Calculated properties

According to PBE+D3(BJ), a neutral H interstitial in Ga2O3 in P-1 (30-atom cell, Ga-rich) (remark: doubtful: it includes the strain energy of another functional's geometry) has a formation energy of 0.98 eV. At the SCAN level, A15 Cr₃Si (remark: doubtful: it includes the strain energy of another functional's geometry) shows a formation energy of -0.12 eV per atom. Experimentally, it has a formation enthalpy of -30 kcal/mol, or -0.325 eV/atom (298 K). According to PBEsol, the (110) surface of WCu in P4/mmm (7.5 Å film) has a density of states within about 0.2 eV of the Fermi level of 0.772 states/eV per atom. At the PBEsol level, an isolated sheet of SnPb₆GeI₁₆ shows a mean distance to the nearest neighbour of 3.142 Å, a height between the outermost atoms of 3.768 Å, a lattice constant a of 8.967 Å, a lattice constant b of 31.10 Å, a mean distance from Sn to its 6 nearest neighbours of 3.172 Å and a mean distance from Ge to its 6 nearest neighbours of 3.006 Å. According to LDA, AuCoSi₂ in Pmn2₁, no. 31 has a density of states within about 0.2 eV of the Fermi level of 0.326 states/eV per atom. At the PBE level, the (010) surface of BaS2 in C2/c (9.6 Å film) shows an electron affinity of 2.68 eV. According to PBE, the (100) surface of B-type Sc2O3 in C2/m (17.2 Å film) has an electron affinity of 2.29 eV. At the PBE level, neutral interstitial B (Bᵢ) in WN in P6₃mc, no. 186 (36-atom simulation cell, N-rich chemical potentials) shows a formation energy of 0.30 eV. At the PBEsol level, the (110) surface of zinc-blende TiC in F-43m (8.4 Å film) shows an electron affinity of 3.41 eV. At the HSEsol level, an isolated sheet of CdI2-type SnSe₂ (number of layers: 2) shows a theoretical band gap of 1.23 eV. In the lab, bulk SnSe2 (P-3m1) shows a band gap of 1.23 eV (piezoreflectance and absorption). According to PBE+D3(BJ), an isolated sheet of 2H-TaS₂ in P6₃/mmc, no. 194 (number of layers: 2) has a cleavage energy of 0.55 J/m². At the PBEsol level, Zn₂SiGeAs₄ in I-4, no. 82 shows a theoretical widest gap near the Fermi level of 0.598 eV and a theoretical gap between filled and empty levels of 0.598 eV. According to LDA, WMoO₆ in P4mm, no. 99 has a highest zone-centre vibration of the computed cell of 1040 cm⁻¹. At the PBEsol level, the (100) Li₃PS₄ surface in I-42m, no. 121 (t_film = 11.1 Å) shows an electron affinity of 3.48 eV. According to PBE, the neutral Cd vacancy (V_Cd) in a sheet of TiNiCdTe₄ (supercell of 28 atoms) has a height between the outermost atoms of 10.87 Å, a mean outward shift of the defect site's first shell of neighbours of -0.204 Å and a largest shift of a host atom of 0.479 Å. At the PBE level, Al₄C₂Si in R-3m, no. 166 (remark: without LO-TO splitting) shows a highest zone-center phonon of 804 cm⁻¹.